crystal; symmetry; system; theory; result; experimental value
1T-HfSe₂; -; under +0.8% of biaxial strain in the (0001) plane; HSE; "theoretical largest gap near EF 1.006 eV; theoretical highest occupied to lowest unoccupied eigenvalue gap 1.006 eV"; unstrained HfSe2 (P-3m1): band gap 1.1 eV
GaAlO₃; R-3, rhombohedral; neutral Ga vacancy (V_{Ga}), 40-atom cell; HSE; "theoretical largest gap near EF 4.372 eV; theoretical highest occupied to lowest unoccupied eigenvalue gap 0.594 eV; net spin magnetization integrated over the cell 3 Bohr magnetons; largest single-site spin moment (m_max) 0.608 Bohr magnetons"; GaAlO3 (alloy, R-3c): band gap 6.45 eV (film, XPS energy-loss onset)